Simulation summary

PbTl2Sb in P4/nmm, no. 129
functional: PBEsol, Reuss's bound at 300 K
Reuss-averaged bulk modulus at room temperature (PBEsol): 33.4 GPa

B20 cobalt monosilicide
functional: PBEsol, Reuss's bound at 300 K
Reuss-averaged bulk modulus at room temperature (PBEsol): 230.4 GPa
experimental value: bulk modulus = 207 GPa

MoTiP in P-62m, no. 189
functional: PBEsol, Reuss's bound at 300 K
Reuss-averaged bulk modulus at room temperature (PBEsol): 217 GPa

strontium hexafluorosilicate in R-3m, no. 166
functional: PBEsol, Reuss's bound at 300 K
Reuss-averaged bulk modulus at room temperature (PBEsol): 53 GPa

La3Po4 in Cmmm, no. 65
functional: PBEsol, Reuss's bound at 300 K
Reuss-averaged bulk modulus at room temperature (PBEsol): 33.8 GPa

ZrTi2 in P6/mmm
functional: PBEsol, Reuss's bound at 300 K
Reuss-averaged bulk modulus at room temperature (PBEsol): 109 GPa

Mo2SmSi2C in P4/mmm, no. 123
functional: PBEsol, Reuss's bound at 300 K
Reuss-averaged bulk modulus at room temperature (PBEsol): 179 GPa

TaCaN2 in R-3m, no. 166
functional: PBEsol, Reuss's bound at 300 K
Reuss-averaged bulk modulus at room temperature (PBEsol): 204 GPa

Cd4Pt2Ba in P42/mnm, no. 136
functional: PBEsol, Reuss's bound at 300 K
Reuss-averaged bulk modulus at room temperature (PBEsol): 76.4 GPa

Ni4H5 in R-3m
functional: PBEsol, Reuss's bound at 300 K
Reuss-averaged bulk modulus at room temperature (PBEsol): 178 GPa

AlSiCN in P3m1, no. 156
functional: PBEsol, Reuss's bound at 300 K
Reuss-averaged bulk modulus at room temperature (PBEsol): 203.1 GPa

BaTaNbO6 in Pmc21
functional: PBEsol, Reuss's bound at 300 K
Reuss-averaged bulk modulus at room temperature (PBEsol): 112.4 GPa

ordered Hf0.5Ti0.5C in R-3m, no. 166
functional: PBEsol, Reuss's bound at 300 K
Reuss-averaged bulk modulus at room temperature (PBEsol): 246 GPa

ZrIrBi in F-43m
functional: PBEsol, Reuss's bound at 300 K
Reuss-averaged bulk modulus at room temperature (PBEsol): 144 GPa

trimolybdenum phosphide in I-42m, no. 121
functional: PBEsol, Reuss's bound at 300 K
Reuss-averaged bulk modulus at room temperature (PBEsol): 268.9 GPa

BiTl3Te3 in R3c, no. 161
functional: PBEsol, Reuss's bound at 300 K
Reuss-averaged bulk modulus at room temperature (PBEsol): 25.9 GPa